Task: estimate the MN12-SX result for 2H-WTe2 (space group P63/mmc) (-0.75% uniaxial strain along [11-20]).
Answer: computed VBM–CBM gap 1.27 eV
When WTe2 (Pmn21) is measured, the band gap is 0.07 eV (nanostructure, 1 layer, micro-focus laser ARPES at 30-40 K).

Q: What does OFR2 give for zirconium silver germanide (ZrAgGe) (space group I4/mmm)?
A: The computed VBM–CBM gap is 0.00 eV.

Q: What does rVV10 give for cesium rubidium platinum hydride (CsRbPtH4) (space group I-4m2) (+2% uniaxial strain along [100])?
A: The computed VBM–CBM gap is 2.18 eV.

Task: estimate the HSE06+D3(BJ) result for C4 I4 S3 (space group P-1).
Answer: computed VBM–CBM gap 1.64 eV

Task: estimate the HSEsol result for Na2Mg2AsP (space group P-4m2).
Answer: computed VBM–CBM gap 1.94 eV

Q: What does HSE06 give for intermetallic HfRh (space group Pmma)?
A: The computed VBM–CBM gap is 0.00 eV.
In the lab, HfRh (phase not stated) shows a band gap of 0 eV (a metal, no gap).

Q: What does PBE0-1/3 give for NaTbTe2 (space group R-3m)?
A: The computed VBM–CBM gap is 2.83 eV.

Q: What does HSE06 give for intermetallic CoNiPt2 (space group P-6m2) (on the lattice of CoNiCu2)?
A: The computed VBM–CBM gap is 0.00 eV.

Task: estimate the PBEsol+SOC result for HgAl2O4 (space group P-42m).
Answer: computed VBM–CBM gap 1.39 eV

Q: What does PBEsol give for Ge1 Mn2 Ru4 Si1 (space group P4/mmm) (on the lattice of Mn2Co4SiGe)?
A: The computed VBM–CBM gap is 0.00 eV.

Task: estimate the r2SCAN result for strontium chromium oxide (Sr3Cr2O8) (space group R-3m) (+1.5% uniaxial strain along [0001], other dimensions held).
Answer: computed VBM–CBM gap 0.00 eV

Task: estimate the PBEsol result for titanium iridium nickel silicide (Ti3IrNi3Si5) (space group R3m) (+1% biaxial strain in the (0001) plane).
Answer: computed VBM–CBM gap 0.00 eV

Task: estimate the SCAN result for intermetallic Cr2Mn3Al (space group P4/mmm) (at 2.5 GPa).
Answer: computed VBM–CBM gap 0.00 eV

Task: estimate the r2SCAN result for nickel platinum silicide (NiPt3Si8) (space group Pm-3m) (-1.2% biaxial strain in the (110) plane).
Answer: computed VBM–CBM gap 0.00 eV

Q: What does PBEsol0 give for Al2 Ga1 In3 P1 Sb5 (space group Cm)?
A: The computed VBM–CBM gap is 1.35 eV.

Task: estimate the r²SCAN+D3(BJ)-ATM result for Ca1 O1 S1 (space group Imm2).
Answer: computed VBM–CBM gap 1.67 eV

Task: estimate the HSE06 result for O1 Si1 V3 (space group Cmcm).
Answer: computed VBM–CBM gap 0.00 eV

Q: What does PBEsol give for manganese boride (MnB4) (space group Pnnm) (+3% biaxial strain in the (100) plane, other dimensions held)?
A: The computed VBM–CBM gap is 0.00 eV.

Task: estimate the PBEsol result for magnesium copper zinc phosphide (Mg3Cu2Zn2P4) (space group P-3m1) (-2.4% uniaxial strain along [11-20], other dimensions held).
Answer: computed VBM–CBM gap 0.00 eV

Q: What does PBEsol+D3(BJ) give for orpiment (As2S3) (space group P21/c) (-3.6% uniaxial strain along [001])?
A: The computed VBM–CBM gap is 1.74 eV.
Experimentally, unstrained As2S3 (monoclinic, P21/c) has a band gap of 2.5 eV.

Task: estimate the r2SCAN result for CSi5 (space group P3m1).
Answer: computed VBM–CBM gap 0.00 eV

Task: estimate the LDA result for niobium ruthenium silicide (NbRuSi) (space group P-62m).
Answer: computed VBM–CBM gap 0.00 eV
As measured, NbRuSi (TiFeSi type, oI36, Ima2) has a band gap of 0 eV (a metal, no gap).

Q: What does r2SCAN give for scandium titanium bismuth phosphide (ScTi3Bi2P2) (space group P-3m1) (P3m1 order with 2% unlike pairs)?
A: The computed VBM–CBM gap is 0.00 eV.

Task: estimate the HSE06 result for Cd1 Mn1 Nb1 O6 Zn1 (space group P1) (spins alternating (001) planes).
Answer: computed VBM–CBM gap 3.05 eV

Q: What does optPBE-vdW give for C17H22B10 (space group P-1) (at 0.5 GPa)?
A: The computed VBM–CBM gap is 1.91 eV.

Task: estimate the TASK result for B20 PtAl (space group P213) (-2.4% uniaxial strain along [001], other dimensions held).
Answer: computed VBM–CBM gap 0.00 eV
When unstrained PtAl (cubic chiral B20 (FeSi type), P213) is measured, the band gap is 0 eV (metallic, no gap).

Task: estimate the MS-PBEl result for niobium vanadium ruthenium silicide (NbVRu3Si2) (space group R3m).
Answer: computed VBM–CBM gap 0.15 eV

Q: What does AM05 give for intermetallic Hf3TaTi4 (space group P4/mmm)?
A: The computed VBM–CBM gap is 0.00 eV.

Q: What does PBEsol give for cobalt lithium zinc germanide (Co8Li3ZnGe4) (space group I4/mmm)?
A: The computed VBM–CBM gap is 0.00 eV.

Task: estimate the HSE06 result for C20H14MnS10 (space group P-1).
Answer: computed VBM–CBM gap 0.20 eV

Q: What does mBEEF give for C8H4Cr2S8P2 (space group Cmce)?
A: The computed VBM–CBM gap is 1.48 eV.

Q: What does PBEsol+D3 give for magnesium mercury telluride (MgHgTe2) (space group Pmn21)?
A: The computed VBM–CBM gap is 0.70 eV.